{"formula": "KNaUCl6", "sg": "Cm", "xc": "PBEsol+SOC", "largest local spin magnetic moment μ_spin [μB]": 1.590, "maximum on-site orbital magnetic moment (absolute value) [μB]": 3.142}
{"formula": "Cu2SnSiF12", "sg": "P-1, no. 2", "xc": "BEEF-vdW", "largest local spin magnetic moment μ_spin [μB]": 0.779}
{"formula": "Ag2CoSiTe4", "sg": "I-42m, no. 121", "case": "+2.4% biaxial strain in the (001) plane, other dimensions held", "xc": "r2SCAN", "largest local spin magnetic moment μ_spin [μB]": 2.360, "elastic strain energy [meV/atom]": 9.779, "mean in-plane stress (negative in compression) [GPa]": 2.188}
{"formula": "V3Se4", "sg": "P-1, no. 2", "case": "-0.75% uniaxial strain along [001]", "xc": "r2SCAN", "remark": "doubtful: it relaxed to a cell whose proportions differ from the given one's by over 8%", "largest local spin magnetic moment μ_spin [μB]": 2.368, "elastic strain energy [meV/atom]": 0.505, "stress along the uniaxial loading direction (positive for tension) [GPa]": -0.981}
{"formula": "SrCaFeN2", "sg": "C2/m", "case": "-2.25% uniaxial strain along [100], other dimensions held", "xc": "AK13", "largest local spin magnetic moment μ_spin [μB]": 3.029}
{"formula": "Zr3V2Se10", "sg": "C2/m", "xc": "HSE06+D3(BJ)", "largest local spin magnetic moment μ_spin [μB]": 1.413}
{"formula": "Cr2Se2ClI", "sg": "Pmm2, no. 25", "xc": "HSE12s", "largest local spin magnetic moment μ_spin [μB]": 3.191}
{"formula": "Ho2CN2O2", "sg": "P-3m1, no. 164", "case": "at 5 GPa", "xc": "CAM-B3LYP", "largest local spin magnetic moment μ_spin [μB]": 3.933}
{"formula": "HfZrMoTiO8", "sg": "P222, no. 16", "xc": "vdW-DF-cx", "largest local spin magnetic moment μ_spin [μB]": 1.475}
{"formula": "U2RuGa8", "sg": "P4/mmm", "case": "+0.8% uniaxial strain along [001]", "xc": "PBEsol", "remark": "not the ground state; doubtful", "largest local spin magnetic moment μ_spin [μB]": 1.551}
{"formula": "Cu4MnSi2S7", "sg": "C2, no. 5", "xc": "LDA", "largest local spin magnetic moment μ_spin [μB]": 4.025}
{"formula": "CrVO4-type PVO4", "case": "spins up-down-up-down", "xc": "HSE03", "largest local spin magnetic moment μ_spin [μB]": 1.867, "observed": "PVO4 (Cmcm): ordered moment 0.8 μB (for V, 2 K, neutron powder diffraction)"}
{"formula": "CoAu6Al", "sg": "P4/mmm, no. 123", "xc": "PBEsol", "remark": "not the ground state", "largest local spin magnetic moment μ_spin [μB]": 1.660}
{"formula": "Na2BaIrO4", "sg": "I-4m2", "xc": "optPBE-vdW", "largest local spin magnetic moment μ_spin [μB]": 1.551}
{"formula": "ScCr2AlO6", "sg": "R3, no. 146", "case": "+1.6% uniaxial strain along [0001], other dimensions held", "xc": "LDA+U", "largest local spin magnetic moment μ_spin [μB]": 2.603, "elastic strain energy [meV/atom]": 2.564, "stress along the uniaxial loading direction (positive for tension) [GPa]": 5.360}
{"formula": "C4H12Cl2CoN20", "sg": "P4nc, no. 104", "case": "at 16 GPa", "xc": "BLYP+U", "largest local spin magnetic moment μ_spin [μB]": 2.622}
{"formula": "Na2OsCl6", "sg": "R-3", "case": "-1% biaxial strain in the (0001) plane", "xc": "r²SCAN+rVV10", "largest local spin magnetic moment μ_spin [μB]": 1.339, "elastic strain energy [meV/atom]": 0.681, "mean in-plane stress (negative in compression) [GPa]": -0.480}
{"formula": "TiV3Te8", "sg": "R-3m, no. 166", "case": "spins up-up-down", "xc": "LDA", "largest local spin magnetic moment μ_spin [μB]": 0.297, "energy relative to the ferromagnetically initialized solution [meV per V atom]": 0.000, "electronic density of states near the Fermi level (within about 0.4 eV) [states/eV per atom]": 0.840, "spin polarisation near the Fermi level [%]": 15.91}
{"formula": "KGdTe2", "sg": "R-3m", "case": "+1.5% uniaxial strain along [1-100]", "xc": "PBEsol", "largest local spin magnetic moment μ_spin [μB]": 6.953, "elastic strain energy [meV/atom]": 1.008, "stress along the uniaxial loading direction (positive for tension) [GPa]": 0.621}
{"formula": "Ba2UCrO6", "sg": "Fm-3m", "xc": "PBEsol+U", "largest local spin magnetic moment μ_spin [μB]": 2.554}
{"formula": "NpNi2Si2", "sg": "I4/mmm, no. 139", "xc": "rMS-RPBEl", "largest local spin magnetic moment μ_spin [μB]": 3.441}
{"formula": "Ta3MnO8", "sg": "Cm", "case": "on the lattice of V3MnO8", "xc": "HSE06", "largest local spin magnetic moment μ_spin [μB]": 3.872}
{"formula": "C6H15Cl3CuN2O", "sg": "Pna2_1, no. 33", "case": "at 1 GPa", "xc": "LDA", "remark": "doubtful: the run may have ended in a false, metastable or unconverged electronic or spin state", "largest local spin magnetic moment μ_spin [μB]": 0.000}
{"formula": "Mg4MnCd3S4Te4", "sg": "Cm", "xc": "AM05", "largest local spin magnetic moment μ_spin [μB]": 4.428}
{"formula": "CrAl", "sg": "Fd-3m, no. 227", "xc": "r2SCAN", "largest local spin magnetic moment μ_spin [μB]": 2.856}
{"formula": "TiWAl10", "sg": "P312, no. 149", "case": "+1.5% biaxial strain in the (0001) plane", "xc": "PBEsol", "remark": "doubtful", "largest local spin magnetic moment μ_spin [μB]": 0.238}
{"formula": "Ca2CoCuN2", "sg": "Pmmm, no. 47", "xc": "BLYP", "largest local spin magnetic moment μ_spin [μB]": 0.997}
{"formula": "CsKUBr6", "sg": "F-43m, no. 216", "xc": "PBEsol+SOC", "largest local spin magnetic moment μ_spin [μB]": 1.658, "maximum on-site orbital magnetic moment (absolute value) [μB]": 3.254}
{"formula": "alpha-O", "case": "-1.5% biaxial strain in the (100) plane", "xc": "rVV10+SOC", "largest local spin magnetic moment μ_spin [μB]": 0.809, "maximum on-site orbital magnetic moment (absolute value) [μB]": 0.001}
{"formula": "FeHgO", "sg": "C2/m, no. 12", "case": "spins ferromagnetic", "xc": "HSE06", "largest local spin magnetic moment μ_spin [μB]": 3.503}
{"formula": "Mn2CoCd", "sg": "F-43m", "xc": "HSE12", "remark": "not the ground state", "largest local spin magnetic moment μ_spin [μB]": 4.228}
{"formula": "NiRhF6", "sg": "R-3, no. 148", "xc": "HSE06", "largest local spin magnetic moment μ_spin [μB]": 1.781}